DFT results

Task: estimate the r2SCAN result for the (100) facet of BaAg2SiSe2Te2 (space group C2) (film 3.7 angstroms in thickness).
Answer: electron affinity (EA) 3.39 eV

Task: estimate the HSEsol result for the (010) surface of CuIn3 (space group P21/m) (15.8 Å film).
Answer: electron work function 4.18 eV

Task: estimate the r2SCAN result for the (110) facet of Fe4ZnGa (space group C2/m) (film 3.5 angstroms in thickness).
Answer: mean nearest-neighbor separation 2.331 angstrom, geometric slab thickness excluding atomic radii 2.175 angstrom and closest atom–atom distance 2.235 angstrom

Task: estimate the r2SCAN result for the (010) facet of MgCdSeTe (space group Cc) (film 17.6 angstroms in thickness).
Answer: E_surf 0.36 J/m²

Q: What does r2SCAN give for a neutral W monovacancy (V_W) (next to 2 Nb and 6 W) in NbW5Mo2 (space group C2/m) (24-atom supercell)?
A: The mean radial shift ⟨Δr⟩ of the defect's first neighbours (negative if inward) is -0.021 angstrom and the largest atomic shift in the host crystal is 0.088 angstrom.

Q: What does PBEsol give for a neutral N vacancy in Ga3NAs2 (space group Pmm2) (24-atom cell)?
A: The computed E_LUMO − E_HOMO is 0.000 eV.

Task: estimate the r2SCAN+D3(BJ)-ATM result for the (11-20) surface of YZnAsO (space group R-3m) (5.9 Å film).
Answer: electron affinity (EA) 2.94 eV

Task: estimate the r2SCAN result for UN2 (space group Fm-3m).
Answer: volume 12.2 Å³ per atom
As measured, it has a volume of 12.48 Å³/atom (diffraction).

Task: estimate the PBEsol result for ZrTi7Se8 (space group Cm) (remark: doubtful: the cells may differ in a second way, such as a distortion that only some of them made, so their differences needn't come from the stated change).
Answer: formation energy referenced to the Pnma phases of TiSe and ZrSe 15.58 meV per atom

Q: What does optB88-vdW give for BaPt4In6 (space group I-42m)?
A: The N(E) within ~0.4 eV of E_F is 0.374 states/eV per atom.

Task: estimate the LDA result for a 2D slab of TaPdTe2 (space group P21/c) (1-layer slab).
Answer: electron work function 4.58 eV

Task: estimate the LDA result for the (001) facet of MnSe2O5 (space group C2/c) (film 10.2 angstroms in thickness).
Answer: magnetic moment per atom 0.62 μB/atom

Q: What does PBEsol give for Sb replacing Se (Sb_Se) in spinel magnesium indium selenide (with 3.12% antimony)?
A: The cell length a is 11.32 angstrom, the average bond length at the dopant site (4 nearest neighbors) is 2.844 angstrom and the ΔV_atom/V_atom is 0.800 %.

Task: estimate the HSE06 result for the (010) facet of MgZnS2 (space group Pnma) (film 7.3 angstroms in thickness).
Answer: mean nearest-neighbor separation 2.320 angstrom and closest atom–atom distance 2.244 angstrom

Q: What does SOGGA give for S replacing I (S_I) (1-fold site) in tellurium tetraiodide (space group P-1) (site fraction 1/24) (remark: doubtful: it includes the strain energy of another functional's geometry)?
A: The substitutional energy is 1.73 eV.

Q: What does LDA give for Ca replacing K (Ca_K) in KNa4I5 (space group Immm) (site fraction 1/5) (remark: doubtful: it includes the strain energy of another functional's geometry)?
A: The substitutional energy is 1.38 eV.

Task: estimate the TPSS result for BaCaMg4Au6 (space group I4/mmm) (remark: doubtful: it includes the strain energy of another functional's geometry).
Answer: formation energy referenced to the P4/mmm phases of CaMg2Au3 and BaMg2Au3 26.86 meV per atom

Q: What does r2SCAN give for Ag replacing Pd (Ag_Pd) in MgPd3Au3 (space group P63/m) (site fraction 1/12)?
A: The substitutional energy is 0.28 eV.

Q: What does r2SCAN give for Zr3VIn2C2 (space group P3m1)?
A: The volume is 17.1 Å³ per atom.

Q: What does r2SCAN give for a neutral Sn monovacancy (V_Sn) in La5CoSn (space group P4/mmm) (28-atom host supercell, chemical potentials taken from the elemental phases)?
A: The formation energy is 3.77 eV.

Task: estimate the r2SCAN result for Sc2Cu2Sn (space group Cmmm).
Answer: volume 18.2 Å³ per atom

Q: What does GAM give for the (0001) facet of RuRh3 (space group P63/mmc) (film 6.5 angstroms in thickness)?
A: The electron work function is 5.02 eV.

Q: What does SevenNet-0 (machine-learned potential) give for CsRu2P2 (space group I4/mmm)?
A: The volume is 23.1 Å³ per atom.

Task: estimate the HSE06+D3 result for a 2D slab of Sb6SeTe8 (space group C2/m) (1-layer slab).
Answer: VBM depth below vacuum 5.19 eV

Task: estimate the PBEsol result for AuPd4Sn (space group Pm).
Answer: N(E) within ~0.4 eV of E_F 0.513 states/eV per atom

Q: What does optB86b-vdW give for Pb replacing Ru (Pb_Ru) in WC-type ruthenium monoboride (site fraction 1/18)?
A: The N(E) within ~0.4 eV of E_F is 0.339 states/eV per atom.

Task: estimate the rMS-RPBEl result for Mg3PdGa2Al3 (space group P31m).
Answer: N(E) within ~0.4 eV of E_F 0.345 states/eV per atom

Q: What does BEEF-vdW give for Zr2TiGa2 (space group P4/mbm)?
A: The magnetic moment per atom is 0.35 μB/atom.

Task: estimate the r2SCAN+D3(BJ) result for S substituting for F in BaMgBiF (space group P4/nmm) (1 in 8) (remark: doubtful).
Answer: net spin magnetisation per cell 0.993 Bohr magnetons

Task: estimate the HSE06 result for a neutral C interstitial (C_i) in orthorhombic perovskite potassium niobate (30-atom supercell).
Answer: largest atomic shift in the host crystal 0.771 angstrom

Q: What does r2SCAN give for Bi replacing Ti (Bi_Ti) in AgCrTiS4 (space group I212121) (site fraction 1/4)?
A: The net spin magnetisation per cell is 11.1 Bohr magnetons and the maximum local spin moment is 2.825 Bohr magnetons.

Task: estimate the PBEsol result for the (11-20) facet of copper chromium disulfide (space group R3m) (film 5.2 angstroms in thickness).
Answer: electron work function 4.98 eV